Calculated properties

SnCuO2 in P4mm, sheet, 1 layer | DFT (LDA) | cleavage energy 0.43 J m-2
Nb3WSi8 in No. 71, neutral Nb-site vacancy (VNb) (site 2 of 2), cell size N_atoms = 36 | DFT-PBE | mean outward relaxation of the nearest neighbours around the defect -0.041 Å | maximum atomic displacement in the host lattice 0.074 Å
Ag2AlGaTe4 in No. 82 | PET-OMAD-S+D3(BJ) (machine-learned potential) | V/N 28.9 A^3/atom
CoAu3 in No. 221 | EAM (force field) (remark: not the ground state) | θD^el 210.8 K
TiPdSi2 in No. 11, (010) surface, 3.5 Å thick film | DFT-PBEsol | average nearest-neighbor distance ⟨dNN⟩ 2.454 Å | separation of the film's two opposite outermost atomic planes 2.174 Å | shortest nearest-neighbor distance 2.317 Å
Mg2AuZnSn2 in No. 160 | DFT-PBEsol | N(E) within ~0.4 eV of EF 0.290 states/eV per atom
rutile HfO2 in P42/mnm, (001) surface, 4.9 Å film | vdW-DF-C09 | electron affinity χ 1.97 eV [measured: HfO2 (phase not stated): electron affinity = 2.5 eV]
WMoSe3Te in No. 156, neutral Te on the Se site (TeSe) (site 3 of 3), 24-atom simulation cell, with respect to the elemental phases | DFT (LDA) (remark: doubtful: it includes the strain energy of another functional's geometry) | ΔEf 0.62 eV
NbCrC in No. 129, (100) surface, 6.2 Å thick film | DFT (r2SCAN) (remark: doubtful) | N(E) within ~0.2 eV of EF 0.555 states/eV per atom | spin polarization around the Fermi energy 7.10 % | largest local spin magnetic moment μ_spin 2.308 μ_B
α-tin selenide, two-dimensional structure, 1 monolayer | HSE06@PBE | ionization potential (IP) 4.52 eV [measured: SnSe (orthorhombic (GeS-type, Pnma)): ionisation energy = 4.92 eV ((100) face, XPS secondary cut-off)]
RuMnO4 in Cmmm, (010) surface, 6.4 Å film | DFT-PBE (remark: doubtful) | workfunction 6.33 eV
Pt2SSe3 in Cm, sheet, 2 layers | r2SCAN+D3(BJ) | cleavage energy 0.46 J m-2
fluorite-type magnesium fluoride | DFT-PBEsol | cell parameter a 4.924 Å | density 3.466 g/cm³ | average nearest-neighbor distance ⟨dNN⟩ 2.132 Å | average distance from Mg to its 8 nearest neighbors 2.132 Å [measured: MgF2 (sellaite, P42/mnm): density = 3.148 g/cm³ (artificial material)]
TiVO4 in No. 119, (100) surface, 7.5 Å thick film | DFT-PBEsol | N(E) within ~0.2 eV of EF 0.400 states/eV per atom | spin polarization around the Fermi energy 66.44 % | largest local spin magnetic moment μ_spin 0.975 μ_B
ordered Mg0.5Zn0.5O in No. 6 | MACE-MPA-0 (machine-learned potential) | enthalpy of formation -2.16 eV atom⁻¹
SnGe2N4 in No. 11 | DFT-PBEsol (remark: without LO-TO splitting) | highest optical phonon frequency at Γ 880 cm^-1
CuScAsCl in No. 160, two-dimensional structure, 3-layer | DFT (r2SCAN) | N(E) within ~0.2 eV of EF 0.867 states/eV per atom
ordered In0.5Ga0.5Se in No. 186 | DFT (LDA) (remark: doubtful: it includes the strain energy of another functional's geometry) | enthalpy of formation -0.50 eV atom⁻¹
Ti2PtNiSi2 in No. 11, (010) surface, 5.6 Å thick film | DFT-PBE | workfunction 4.50 eV
pyrite-type SiAs2 in Pa-3 | DFT-PBE | cell parameter a 6.110 Å [measured: a = 6.023 Å (diffraction)]
GeO2 in I41/amd, (001) surface, 6.8 Å film | DFT-PBEsol | workfunction 6.66 eV [measured: GeO2 (rutile, P42/mnm): work function = 5.5 eV]
anatase-type zirconia, (110) surface, 5.7 Å thick film | revPBE | calculated min. direct gap 3.764 eV [measured: bulk ZrO2 (monoclinic, P21/c): smallest direct gap = 5.3 eV (electron energy loss spectroscopy)]
In2SeS in P3m1, sheet, 4 layers | r2SCAN+D3(BJ) (remark: doubtful) | electron affinity χ 4.95 eV
Hf2VRe3 in P63/mmc | SevenNet-l3i5 (machine-learned potential) | K0 231 GPa